Simulation summary

| Formula | Space group | Case | Theory | Result | observed |
|---|---|---|---|---|---|
| tetragonal SrC₂ | I4/mmm | +1% uniaxial strain parallel to [110] | PBEsol | calculated minimum direct band gap 2.246 eV | - |
| B2 AuLu | Pm-3m | - | LDA | volume 20.4 Å³/atom | volume = 21.35 Å³/atom (diffraction) |